Calculated properties

formula, symmetry, case, method, remark, result, lab value
MoSe2 (molybdenum diselenide), -, "P_{Se} in a sheet, x_P = 7.14%", PBE0@PBE, doubtful, calculated largest E_g near the Fermi energy 1.516 eV; total magnetic moment per cell 0.999 μ_B; largest on-site spin moment 0.165 μ_B, -
Al4PAs3, Amm2, "Sb_{As} (site 2 of 2), 1 out of 12", HSE06, -, calculated largest E_g near the Fermi energy 1.878 eV; calculated electronic gap between occupied and empty levels 1.878 eV, -
ZnInGaO4, R3m, -, r²SCAN, -, calculated largest E_g near the Fermi energy 1.728 eV; calculated electronic gap between occupied and empty levels 1.728 eV, ZnInGaO4 (phase not stated): band gap 3.4 eV
Bi3SbSeSTe4, -, "Sb_{Bi}^× (next to 1 Se and 5 Te) in a sheet, cell size N_atoms = 20", PBE, -, calculated largest E_g near the Fermi energy 0.789 eV; calculated electronic gap between occupied and empty levels 0.789 eV, -
ScAlO3 (scandium aluminate), R3c, -, PBEsol, -, calculated largest E_g near the Fermi energy 4.704 eV; calculated electronic gap between occupied and empty levels 4.704 eV, -
WMoS4, P-6m2, "In substituting for W, 1 in 4", PBEsol, -, calculated largest E_g near the Fermi energy 0.204 eV; calculated electronic gap between occupied and empty levels 0.000 eV, "undoped WMoS4 (alloy, P63/mmc): band gap 1.4 eV (photoluminescence at ambient conditions)"
Ge2Si3, C2/m, "As_{Ge} (next to 1 Ge and 3 Si), 1 out of 12", rev-vdW-DF2, -, calculated largest E_g near the Fermi energy 0.538 eV; calculated electronic gap between occupied and empty levels 0.000 eV, -
Ti3SrBa2O9, Amm2, -, HSE06, -, calculated largest E_g near the Fermi energy 3.479 eV; calculated electronic gap between occupied and empty levels 3.479 eV, -
Ga2CS, P3m1, "Si_{Ga} (3-fold site), biaxially strained by +2% in the ordered crystal's own (0001) plane, 1 out of 18", B3LYP, "doubtful: the k-mesh, or the interpolation on it, may be too coarse", calculated largest E_g near the Fermi energy 1.365 eV; calculated electronic gap between occupied and empty levels 0.299 eV; total magnetic moment per cell 1 μ_B; largest on-site spin moment 0.039 μ_B, -
Zn7S2Se2Te3, P1, "neutral Se vacancy (site 2 of 2), 28-atom cell", mBJ, -, calculated largest E_g near the Fermi energy 2.232 eV; calculated electronic gap between occupied and empty levels 2.232 eV, -
InScYN3, Imm2, "H_{i}^×, cell size N_atoms = 30", r²SCAN, -, calculated largest E_g near the Fermi energy 1.724 eV; calculated electronic gap between occupied and empty levels 0.000 eV, -
YGa4InN6, P3m1, -, PBE0@PBE, -, calculated largest E_g near the Fermi energy 2.570 eV; calculated electronic gap between occupied and empty levels 2.570 eV, -
Hf3ZrO8, P1, "neutral O vacancy (site 7 of 8), 24-atom cell", HSE06, -, calculated largest E_g near the Fermi energy 3.325 eV; calculated electronic gap between occupied and empty levels 1.965 eV, -
Mg2Zn2S3Se, P3m1, -, r²SCAN, -, calculated largest E_g near the Fermi energy 2.468 eV; calculated electronic gap between occupied and empty levels 2.468 eV, -
SiGe, Pmc21, -, GFN1-xTB (tight binding), -, calculated largest E_g near the Fermi energy 0.278 eV; calculated electronic gap between occupied and empty levels 0.278 eV, "Si0.5Ge0.5 (alloy, amorphous): optical gap 1.43 eV (film, hydrogenated a-Si,Ge:H, about 50 at.% Ge, magnetron sputtered, Tauc plot)"
Ba3MgNb2O9 (barium magnesium niobate), P-3m1, -, HSE06, -, calculated largest E_g near the Fermi energy 4.234 eV; calculated electronic gap between occupied and empty levels 4.234 eV, -